Calculated properties

* Ta4Zr (I4/m, #87): PET-OMat-S (machine-learned potential) (remark: without LO-TO splitting) highest optical phonon frequency at Γ 151 cm⁻¹
* Co3Ni (P6_3/mmc, #194), under 8 GPa pressure: EAM (force field) mean atomic volume 11 A^3/atom
* TaNbIr6 (P-6m2, #187): hybrid DFT (HSE06) DOS near EF (about ±0.2 eV) 0.243 states/eV per atom
* UCo2Ni2In (C222_1, #20): SevenNet-0 (machine-learned potential) mean atomic volume 14 A^3/atom
* VOF3 (Aem2): rev-vdW-DF2 (remark: doubtful) mean atomic volume 13 A^3/atom [experiment: VOF3 (P21/c): volume 13.02 Å³/atom (183 K, diffraction)]
* BaSb2O6 (P-31m): DFT-PBEsol mass density 5.587 g cm⁻³, average distance from each atom to its closest neighbor 2.085 Å, unit-cell parameter a 5.335 Å, c-axis length 5.750 Å, mean Ba-site bond distance (CN = 6) 2.689 Å [experiment: a = 5.3, c = 5.75 Å (PbSb2O6 type)]
* Mn2Ti2CSi2 (I4/mmm, #139), using the Mn2Zr2CSi2 cell parameters: DFT (LDA) net magnetic moment μ 0.3 Bohr magnetons per atom
* Rb2CuMnCl6 (P-3m1): MACE-MPA-0 (machine-learned potential) (remark: without LO-TO splitting) highest optical phonon frequency at Γ 247 cm⁻¹
* BeHgPbSe4 (I-4, #82): DFT (r2SCAN) mean atomic volume 27 A^3/atom
* ruthenium carbide (Immm, #71): PET-MAD-S 1.6 (machine-learned potential) mean atomic volume 11 A^3/atom
* C10H8I2N2Pt (C2/c): DD-r²SCANH computed band gap 3.6 eV
* SiSeS (Pbcm, #57), ordering with Pbcm symmetry, 67% of pairs unlike: HSE06+D3 computed band gap 3.4 eV
* Mg2HfZrN4 (P2/m, #10), (001) biaxial strain, ε = -2%: PET-OMAD-S+D3(BJ) (machine-learned potential) energy difference ΔE with respect to the unstrained lattice 12.83 meV atom⁻¹, average of the two in-plane principal stresses (tension taken as positive) -9.884 GPa
* Pb3MgS4 (Cmmm, #65): mBJ absorption edge at α = 10 μm⁻¹ 2.428 eV, 589 nm reflectivity 31.97 %, 589 nm refractive index 3.592, extinction coefficient k at 589 nm 0.181, 193 nm refractive index 0.992, extinction coefficient k at 193 nm 1.783
* TaMo6 (Fmmm, #69): PET-MAD-S 1.6 (machine-learned potential) Voigt–Reuss–Hill shear modulus 95.10 GPa, modulus of elasticity (Hill average) 241.3 GPa, relative energy vs. the I4/mmm polymorph 39.51 meV atom⁻¹, Voigt-Reuss-Hill Poisson ratio ν_VRH 0.269, longitudinal sound velocity vl (polycrystalline) 5.186 km s⁻¹, transverse sound velocity vt of the polycrystalline aggregate 2.918 km s⁻¹
* Li6PO5I (F-43m, #216), (001) biaxial strain, ε = +1%: DFT-PBEsol electron effective mass 0.51 m_0
* PbHgSeTe (P3m1, #156): DFT (r2SCAN) (remark: doubtful: the gap is so narrow that the bands may be inverted) hole effective mass mh* harmonically averaged over directions 0.392 m_0
* FePd2Rh (I-4m2, #119): DFT (r2SCAN) (remark: doubtful) mean atomic volume 14 A^3/atom
* Sr2IrO4 (P4/mmm): hybrid DFT (HSE06) (remark: doubtful: differences from other cells or methods may come from unequal k-meshes, smearings or other settings) largest on-site spin moment 1.284 μ_B [experiment: Sr2IrO4 (single-layer Ruddlesden-Popper, tetragonal, I41/acd): ordered moment 0.29 μB (for Ir, neutron powder diffraction)]
* MgZn5Se2Te4 (P3m1, #156), using the MgCd5Se2Te4 cell parameters: DFT-PBEsol (remark: doubtful) Voigt-Reuss-Hill Poisson ratio ν_VRH 0.180, longitudinal sound velocity vl (polycrystalline) 3.142 km s⁻¹, transverse sound velocity vt of the polycrystalline aggregate 1.962 km s⁻¹, θD from the mean sound velocity 203.3 K
* KLaSn2O6 (P4/mmm, #123), uniaxial strain ∥ [100]: +1.2%: SCAN energy difference ΔE with respect to the unstrained lattice 1.478 meV atom⁻¹, σ (uniaxial, tension positive) 3.086 GPa
* CrB-type scandium monosilicide, under 8 GPa pressure: MS1 mean atomic volume 17 A^3/atom
* Fe7Si (I4/mmm): DFT (LDA) ΔEf -0.2 eV/atom
* 21R-silicon carbide (R3m, #160), under +2.25% shear between [1-100] and [0001]: DFT (r2SCAN) electron effective mass 0.46 m_0 [experiment: unstrained SiC (alpha, wurtzite, P63mc): electron mass 0.6 m_e (300 K)]
* SnAsSe (Pnna): r²SCAN+rVV10 hole effective mass mh* harmonically averaged over directions 0.543 m_0
* 4Hb-TaSe2 (P63/mmc), -1.2% biaxial strain in the (10-10) plane: r²SCAN+D3(BJ) mean atomic volume 21 A^3/atom [experiment: unstrained TaSe2 (P63/mmc): volume 21.67 Å³/atom (diffraction)]
* ScInGaAlSe6 (R3, #146): DFT (r2SCAN) wavenumber of the lowest-lying optical phonon at the Brillouin zone centre (negative if imaginary) 58.15 cm⁻¹
* Mg2ZrAu2Ga2 (R-3m): PET-MAD-S 1.6 (machine-learned potential) (remark: without LO-TO splitting) highest optical phonon frequency at Γ 284 cm⁻¹
* monoclinic benzene (C6H6): PBEsol+D3(BJ) (remark: doubtful) hole effective mass mh* harmonically averaged over directions 2.781 m_0
* PbZnTe2 (R3m, #160): DD-r²SCANH computed band gap 1.4 eV
* WTi4C5 (R3m, #160): DFT (r2SCAN) mass density 6.278 g cm⁻³, average distance from each atom to its closest neighbor 2.041 Å, unit-cell parameter a 3.527 Å, c-axis length 32.07 Å, mean Ti-site bond distance (CN = 4) 2.081 Å
* ScPd8 (I4/mmm, #139): SevenNet-0 (machine-learned potential) mean atomic volume 16 A^3/atom